{"formula": "Ba2ScTaO6", "sg": "P4/mmm, tetragonal", "case": "(001) biaxial strain, ε = -1.2%", "xc": "GGA-PBEsol", "remark": "doubtful", "me* [m_e]": 0.44}
{"formula": "stannic selenide", "case": "sheet, isotropic in-plane strain of +3%", "xc": "GGA-PBE", "remark": "doubtful", "harmonic average of the effective mass of holes over crystal directions [m_e]": 0.451}
{"formula": "SnZnO2", "sg": "C2/m, monoclinic", "xc": "GGA-PBEsol", "formation energy [eV/atom]": -1.1}
{"formula": "HfTiV2O8", "sg": "C222, orthorhombic", "xc": "GGA-PBE", "DOS within ~0.4 eV of EF [states/eV per atom]": 0.420, "spin polarization near the Fermi level [%]": 94.43, "largest single-site spin moment (m_max) [μB]": 0.987}
{"formula": "Cd3Zn4O7", "sg": "Imm2, orthorhombic", "xc": "r2SCAN meta-GGA", "harmonic average of the effective mass of holes over crystal directions [m_e]": 0.289}
{"formula": "tin difluoride", "sg": "P4_2/mnm, tetragonal", "xc": "GGA-PBE", "formation energy [eV/atom]": -2.2, "lab value": "SnF2 (C2/c): formation enthalpy -648.5 kJ/mol (298.15 K)"}
{"formula": "PbZnBiCl", "sg": "P-6m2, hexagonal", "xc": "DFT-LDA", "computed E_gap [eV]": 0.0}
{"formula": "lead zirconate titanate 50/50", "sg": "R3m, rhombohedral", "xc": "r2SCAN meta-GGA", "formation energy [eV/atom]": -2.7}
{"formula": "Ga2AlNAs2", "sg": "P3m1", "xc": "GGA-PBEsol", "formation energy [eV/atom]": -0.3}
{"formula": "hexagonal molybdenum monophosphide", "case": "(10-10) biaxial strain, ε = -2%", "xc": "r2SCAN meta-GGA", "lowest zone-centre optic mode frequency (negative when imaginary) [cm⁻¹]": 414.8}
{"formula": "ordered W0.5Mo0.5O3", "sg": "Pmm2, orthorhombic", "xc": "GGA-PBEsol", "relative energy taking the Pmma atomic ordering with 67% unlike-species pairs as zero [meV per atom]": -2.406}
{"formula": "SnWO5", "sg": "Pm", "xc": "GGA-PBE", "shortest bond length from W to its first coordination sphere [angstrom]": 1.807, "maximum first-shell W–neighbour separation r_max [angstrom]": 2.074}
{"formula": "Sc2HfO5", "sg": "Cmc2_1, orthorhombic", "case": "-3.6% [100] uniaxial strain", "xc": "GGA-PBEsol", "maximum first-shell O–neighbour separation r_max [angstrom]": 2.288, "avg. transverse strain εT [%]": 1.191}
{"formula": "Ta3Sn", "sg": "Pm-3n", "xc": "vdW-DF-C09", "formation energy [eV/atom]": 0.0}
{"formula": "SrGeMoO6", "sg": "P312", "case": "-2.25% biaxial strain in the (11-20) plane, other dimensions held", "xc": "HSE06@PBE", "computed E_gap [eV]": 3.8}
{"formula": "PdCo2Ni", "sg": "P4/mmm", "xc": "GGA-PBEsol", "remark": "doubtful", "net spin moment [μ_B/atom]": 1.1}
{"formula": "PbZnSiSe4", "sg": "I-4, tetragonal", "xc": "r2SCAN+rVV10", "volume per atom [Å³ per atom]": 28}
{"formula": "ThCr2Si2-type YIr2Si2", "case": "under 6 GPa pressure", "xc": "r2SCAN meta-GGA", "volume per atom [Å³ per atom]": 16, "lab value": "YIr2Si2 (P4/nmm) at ambient pressure: volume 16.12 Å³/atom (293 K, diffraction)"}
{"formula": "wurtzite-derived magnesium germanium nitride", "case": "(001) biaxial strain, ε = -2.25%", "xc": "GGA-PBEsol", "me* [m_e]": 0.25}
{"formula": "GaAl2", "sg": "P-3m1, trigonal", "case": "[1-100], [0001] shear strain component = +4.5%", "xc": "MS2", "DOS within ~0.2 eV of EF [states/eV per atom]": 0.379}
{"formula": "WMo2ReS8", "sg": "P-6m2, hexagonal", "case": "(0001) biaxial strain, ε = +1.2%", "xc": "GFN1-xTB (tight binding)", "remark": "doubtful: it relaxed to a cell whose proportions differ from the given one's by over 8%", "volume per atom [Å³ per atom]": 18}
{"formula": "germanium(II) selenide", "case": "sheet, isotropic in-plane strain of +3%", "xc": "HSE06 hybrid DFT", "computed E_gap [eV]": 1.6}
{"formula": "sodium bismuth disulfide", "sg": "R-3m, rhombohedral", "xc": "GGA-PBE", "volume per atom [Å³ per atom]": 25}
{"formula": "Cu2CoGa", "sg": "Fm-3m", "xc": "PET-OMat-S (machine-learned potential)", "volume per atom [Å³ per atom]": 12}
{"formula": "TlAlO2", "sg": "Fd-3m, cubic", "xc": "GGA-PBE", "calculated density [g/cm^3]": 6.597, "average nearest-neighbour interatomic distance [angstrom]": 2.153, "unit-cell parameter a [angstrom]": 8.094, "mean distance between the thallium site and the 20 closest atoms [angstrom]": 3.415}
{"formula": "4H-zinc monosulfide", "case": "initial structure: P63mc, variant 2", "xc": "Stillinger-Weber (force field)", "volume per atom [Å³ per atom]": 20, "lab value": "volume 19.81 Å³/atom (4-layer polytype, diffraction)"}
{"formula": "CuGeO2", "sg": "P4/nmm, tetragonal", "xc": "rev-vdW-DF2", "calculated density [g/cm^3]": 5.202, "average nearest-neighbour interatomic distance [angstrom]": 1.968, "unit-cell parameter a [angstrom]": 3.742, "cell length c [angstrom]": 7.669, "mean distance between the copper site and the 4 closest atoms [angstrom]": 1.914}
{"formula": "Hf3NbO8", "sg": "I-42m", "case": "-0.5% uniaxial strain along [001]", "xc": "GGA-PBEsol", "E_strained − E_unstrained [meV per atom]": 0.236, "longitudinal stress in uniaxial tension (+) or compression (−) [GPa]": -1.579}
{"formula": "Sc2Pd3Al3", "sg": "P-4m2, tetragonal", "xc": "MACE-MPA-0 (machine-learned potential)", "elastic stiffness coefficient c44 [GPa]": 43.36}
{"formula": "CoTiO2Br2", "case": "sheet, uniaxially strained in-plane by +1%, normal to a shortest lattice vector", "xc": "GGA-PBEsol", "remark": "doubtful", "WF [eV]": 5.7}
{"formula": "Ga4N3P", "sg": "Imm2", "xc": "DFT-LDA", "remark": "doubtful: it includes the strain energy of another functional's geometry", "formation energy [eV/atom]": -0.2}
{"formula": "WTiO4", "sg": "Cmmm, orthorhombic", "xc": "GGA-PBE", "volume per atom [Å³ per atom]": 11}